Simulation summary

PET-OMAD-S (machine-learned potential) predicts that InCuPdHf (F-43m) (remark: without LO-TO splitting) has a highest zone-center phonon of 160 cm-1.
r2SCAN+D3(BJ) predicts that AlBrI₂ (P-1) (remark: without LO-TO splitting) has a highest zone-center phonon of 437 cm-1.
PET-OMat-S (machine-learned potential) predicts that Zn₃Hg₄Se₂Te₅ (R3m) (remark: without LO-TO splitting) has a highest zone-center phonon of 200 cm-1.
LDA gives Ti₃N₄ (C2/m) (remark: without LO-TO splitting) a highest zone-center phonon of 786 cm-1.
r2SCAN predicts that SrLaAg2Pb2 (P-3m1) (remark: without LO-TO splitting) has a highest zone-center phonon of 134 cm-1.
PBEsol predicts that GaCuPdBa (R3m) (ε_biax = -1.5% in the (0001) plane) (remark: without LO-TO splitting) has a highest zone-center phonon of 225 cm-1.
SevenNet-0 (machine-learned potential) predicts that RuMgO₄ (Pnc2) (remark: without LO-TO splitting) has a highest zone-center phonon of 655 cm-1.
r2SCAN gives NiPtGe₂Si₂ (R-3m) (+2.4% axial strain in the [0001] direction) (remark: without LO-TO splitting) a highest zone-center phonon of 289 cm-1.
SevenNet-l3i5 (machine-learned potential) predicts that GaInFeMn (Pmmm) (ε_biax = -3% in the (010) plane) (remark: doubtful: it relaxed to a cell whose proportions differ from the given one's by over 8%; without LO-TO splitting) has a highest zone-center phonon of 244 cm-1.
r2SCAN gives Ga₂Ru₂YC (P4/mmm) (fixed YFe₂Ga₂C cell) (remark: without LO-TO splitting) a highest zone-center phonon of 732 cm-1.
r2SCAN gives CaSbNO₂ (Ima2) (fixed SrSbNO₂ cell) (remark: without LO-TO splitting) a highest zone-center phonon of 806 cm-1.
SevenNet-l3i5 (machine-learned potential) predicts that orthorhombic PtSi (Pnma) (+1.5% biaxial strain in the (100) plane) (remark: without LO-TO splitting) has a highest zone-center phonon of 362 cm-1.
PBEsol predicts that RuCrZrV (P4mm) (fixed TaZrCrRu cell) (remark: without LO-TO splitting) has a highest zone-center phonon of 275 cm-1.
LDA gives PtIrSi (F-43m) (remark: without LO-TO splitting) a highest zone-center phonon of 375 cm-1.
Measurements on unstrained SiC (3C (zinc blende), F-43m) find a highest zone-centre phonon of 797.5 cm⁻¹ (292 K, FTIR reflectance). r2SCAN gives 3C-SiC (ε_biax = +0.5% in the (111) plane) (remark: without LO-TO splitting) a highest zone-center phonon of 796 cm-1.
r2SCAN gives RhBaCl₆ (R-3m) (remark: without LO-TO splitting) a highest zone-center phonon of 341 cm-1.
r2SCAN gives Sr2ZnPbS4 (P2/m) (remark: without LO-TO splitting) a highest zone-center phonon of 291 cm-1.
rVV10 gives ZnSbP (P3m1) (remark: without LO-TO splitting) a highest zone-center phonon of 179 cm-1.
WC predicts that MgY3N (Pm-3m) (+3% biaxial strain in the (001) plane) (remark: without LO-TO splitting) has a highest zone-center phonon of 403 cm-1.
PET-OMat-S (machine-learned potential) gives Ba₃BSbO₃ (P6₃/mmc) (remark: without LO-TO splitting) a highest zone-center phonon of 1143 cm-1.
MACE-MPA-0 (machine-learned potential) predicts that Zn₂HgPbS₄ (R3m) (remark: without LO-TO splitting) has a highest zone-center phonon of 307 cm-1.
HSE06 gives In₂Ni₃Ge (P6/mmm) (fixed Ni₃In₂Sn cell) (remark: without LO-TO splitting) a highest zone-center phonon of 251 cm-1.
In experiments on SO2 (Aea2) at ambient pressure, the highest zone-centre phonon is 1322 cm⁻¹ (infrared absorption). LDA predicts that SO₂ (Aea2) (under 2 GPa pressure) (remark: without LO-TO splitting) has a highest zone-center phonon of 1219 cm-1.
PBEsol predicts that BaAuO2 (P63/mmc) (remark: without LO-TO splitting) has a highest zone-center phonon of 692 cm-1.